First-principles data

DFT (r2SCAN) predicts that RhSn in P6/mmm, no. 191 has a magnetic moment per atom of 0.00 Bohr magnetons per atom. r²SCAN, against HSE06's band edges predicts that sodium on the cadmium site ($\mathrm{Na_{Cd}}$) in ordered Cd$_{0.8}$Zn$_{0.2}$O in R3m, no. 160 has a donor CTL below the CB minimum of 0.81 eV, an energy separation between the deepest defect level and the nearest band edge of 0.27 eV and a dopant acceptor ionisation energy from the valence-band edge of 0.27 eV. DFT (r2SCAN) gives rhombohedral HgTiO$_3$ in R3c, no. 161 a B$_0$ of 154 GPa. r²SCAN+rVV10 predicts that a (0 1 0)-oriented BeF$_2$ surface in Cm, no. 8 has a surface formation energy of 0.82 J m-2. DFT (r2SCAN) gives LiV$_6$O$_7$ in C2/m, no. 12 a shear modulus G of 96 GPa and a Young's modulus E of 243 GPa. r²SCAN+rVV10 gives NaBiS$_2$ in P4$_1$2$_1$2, no. 92 a V/N of 23.4 Å³/atom. DFT (r2SCAN) predicts that K$_2$NaSrCaY$_3$Mn$_4$O$_{16}$ in P$\bar{1}$, no. 2 has a mean specific surface energy of the Wulff polyhedron of 0.61 J m-2, a Wulff area ratio A$_{hkl}$/A$_{total}$ for the dominant form of 65 %, a particle flatness (Wulff model) of 3.25, an elongation ratio of the Wulff shape of 1.07, an ECS sphericity of 0.69 and an E$_f$ of a 5 nm nanoparticle of -2.612 eV/atom. DFT (r2SCAN) predicts that GaTi$_{32}$O$_{16}$ in R3m, no. 160 has a magnetic moment per atom of 0.01 Bohr magnetons per atom. DFT (r2SCAN) gives LiSiB$_6$ in Cmce, no. 64 a density of 2.36 g/cm³, a formation energy ΔE$_{cp}$ relative to the most competing phases of -67 meV atom⁻¹ and an atomisation energy per atom of 5.63 eV/atom. r²SCAN+rVV10 gives a (11$\bar{2}$0)-oriented SrPb$_2$SbAs surface in R3m, no. 160 a surface formation energy of 0.71 J m-2. hybrid DFT (HSE06) predicts that Bi(TeO$_3$)I in P2$_1$/c, no. 14 has a V/N of 22.5 Å³/atom. Experimentally, Bi(TeO3)I (P4/nmm) has a volume of 19.68 Å³/atom (293 K, diffraction). r²SCAN+rVV10 predicts that K16Cd8Te15 in C2 has a magnetic moment per atom of 0.00 Bohr magnetons per atom. DFT (r2SCAN) gives CuIn5S8 in F-43m a V/N of 22.1 Å³/atom. r²SCAN+rVV10 predicts that Ti$_2$SnSeS$_4$ in P2$_1$/c, no. 14 has a shear modulus G of 22 GPa and a Young's modulus E of 54 GPa. the study of a defect (r²SCAN+rVV10, against HSE06's band edges) predicts that an interstitial hydrogen atom ($\mathrm{H_{i}}$) in Cu$_2$SiSe$_3$ in P2$_1$/c, no. 14 has a formation energy of H_i⁺ at the VBM of 0.93 eV and an energy of formation of the defect with the Fermi energy at the gap centre, in the growth limit that favours it of 1.34 eV. DFT (r2SCAN) predicts that BaW$_{30}$Al$_4$Ge$_2$B$_{32}$ in Cmmm, no. 65 has a surface energy γ of the lowest-energy face in its most stable termination of 0.61 J m-2 and a WF of the most easily formed facet in its most stable termination of 1.45 eV.